Computed values

When a two-dimensional structure of alpha-GeSe (Pnma) (1 layer) is calculated with PBE+rVV10L (remark: doubtful: it includes the strain energy of another functional's geometry), the formation energy from the elements is -0.15 eV per atom.
When Zr substituting for Y in YNbO4 (P2/c) (1 in 4) is calculated with TPSS, the cell spin magnetic moment is 1 Bohr magnetons and the maximum local spin moment is 0.684 Bohr magnetons.
When a two-dimensional structure of GeP is calculated with HSEsol, the calculated largest eigenvalue gap in the neighborhood of the Fermi level is 2.311 eV and the calculated HOMO-LUMO energy gap ΔE$_{HL}$ is 2.311 eV.
We ran SCAN on Hf4TiN5 (C2/m) and found that its density of states within about 0.4 eV of the Fermi energy is 0.337 states/eV per atom.
We ran PBE on a (1 0 0) slab of monoclinic intermetallic TiMo$_5$ (P2/m) (5.5 Å film) and found that its density of states within about 0.2 eV of the Fermi energy is 1.173 states/eV per atom.
When a neutral missing Al atom (v$_{Al}$) (6-fold site) in θ-Al$_2$O$_3$ (30-atom cell) is calculated with PBE, the avg. 1NN radial relaxation around the defect (+ outward, − inward) is 0.216 Å and the maximum host-atom displacement is 0.369 Å.
We ran PBEsol on cubic intermetallic Ca$_3$Pb (Pm-3m) and found that its volume is 31.2 Å3/atom.
When a (11-20) slab of WC-type MoN (P-6m2) (7.1 Å film) is calculated with LDA, the density of states within about 0.2 eV of the Fermi energy is 0.690 states/eV per atom.
When a neutral Ga-on-Al antisite defect (Ga$_{Al}$) (next to 2 As and 2 Sb) in orthorhombic Ga$_3$Al$_2$AsSb$_4$ (Imm2) (50-atom cell, from the pure elements) is calculated with r²SCAN, the E$_{form}$ is 0.21 eV.
We ran LDA on the (11-20) surface of In2PAs (R3m) (4.2 Å film) and found that its calculated minimum vertical band gap is 1.923 eV.
We ran PBEsol on a (1 1 0) slab of cubic intermetallic TaWMo$_2$ (Fm-3m) (6.7 Å film) and found that its work function φ is 4.77 eV.
We ran PBEsol on a (10-10) slab of rhombohedral Li$_2$HCl (R-3m) (4.8 Å film) and found that its extent of the slab's atomic coordinates along the surface normal is 4.498 Å and its shortest interatomic distance is 1.775 Å.
We ran RPBE on a (001)-cut slab of intermetallic ScAu$_2$ (about 13 Å thick, with Ag for the outermost Au) and found that its calculated bandgap energy is 0.00 eV.
When a two-dimensional structure of tetragonal tungsten vanadium molybdenum oxide WV$_2$MoO$_{10}$ (P-4) (2 layers) is calculated with PBE+D3(BJ), the IP is 5.86 eV.
We ran PBE on Ti-site La (La$_{Ti}$) in half-Heusler TiPtSn (1 in 8) (remark: doubtful: the moment doesn't fit the electron count, so bands are partly filled on this k-mesh) and found that its cell spin magnetic moment is 0.702 Bohr magnetons and its maximum local spin moment is 0.098 Bohr magnetons.
When a two-dimensional structure of HfSn$_2$Te$_3$S$_2$Se is calculated with PBE, the density of states within about 0.4 eV of the Fermi energy is 0.252 states/eV per atom.
When a (001) film of TiSi (about 10 Å thick) is calculated with PBEsol, the work function φ is 4.14 eV.
We ran r²SCAN on Pt-site vanadium in vacancy-ordered double perovskite Cs$_2$PtBr$_6$ (1 in 4) and found that its a is 10.79 Å, its average nearest-neighbor distance at the 6-coordinate dopant site is 2.495 Å and its relative variation of the volume per atom is -0.366 %.
When a (0001) slab of beta-Si$_3$N$_4$ (4.4 Å film) is calculated with PBE, the CBM depth below vacuum is 4.52 eV. In experiments on Si3N4 (amorphous), the electron affinity is 2.1 eV.
When ZrNbCN (P3m1) is calculated with PBEsol, the bulk elastic modulus is 285 GPa.
When orthorhombic platinum palladium silicide Pt$_3$PdSi$_2$ (C222) is calculated with PBE, the formation energy from the elements is -0.70 eV per atom.
We ran LDA on hexagonal ordered Sr$_{0.125}$Ca$_{0.875}$ (P-6m2) and found that its formation energy from the elements is 0.01 eV per atom.
We ran PBEsol on a (3 1 1) slab of Mo (5.7 Å film) and found that its E$_{surf}$ is 3.45 J m⁻². Experimentally, Mo (Im-3m) has a mean surface energy of 1.96 J/m² (solid-vapor, at the melting point).
When a (11-20) slab of trigonal In$_2$GaP$_2$Sb (P3m1) (8.5 Å film) is calculated with WC, the CBM depth below vacuum is 4.00 eV.
When a (11-20) slab of wurtzite AlSb (P6$_3$mc) (6.5 Å film) is calculated with RPBE (remark: doubtful: it includes the strain energy of another functional's geometry), the E$_{surf}$ is 0.42 J m⁻².
We ran PBEsol on Ni3TeO6 (R3) and found that its a is 5.068 Å and its lattice parameter c is 13.74 Å. When Ni3TeO6 (R3) is measured, a = 5.103, c = 13.755 Å (diffraction).
We ran PBEsol on cubic intermetallic NbCoPb (F-43m) (remark: without LO-TO splitting) and found that its highest-frequency Γ mode without LO–TO splitting is 245 cm⁻¹.
We ran PBE on monoclinic In$_2$ScGaAl$_2$N$_6$ (Cm) and found that its average distance from Ga to its 4 nearest neighbors is 2.021 Å and its average distance from Sc to its 4 nearest neighbors is 2.108 Å.
We ran HSE03 on a two-dimensional structure of rhombohedral GeSb$_2$Se$_4$ (R3m) (1 layer) (remark: doubtful) and found that its IP is 4.95 eV.
When a (1 1 0) slab of orthorhombic molybdenum boride MoB$_4$ (Immm) (7.6 Å film) is calculated with PBE, the work function φ is 5.00 eV.
When the (100) surface of Ni2Cu5 (C2/m) (12.4 Å film) is calculated with PBEsol, the E$_{surf}$ is 2.05 J m⁻².
When a (1 1 1) slab of Ge (9.8 Å film, hydrogen-capped) is calculated with r²SCAN (remark: doubtful: it includes the strain energy of another functional's geometry), the surface energy referenced to the bulk and molecular H$_2$ is 0.306 J m⁻².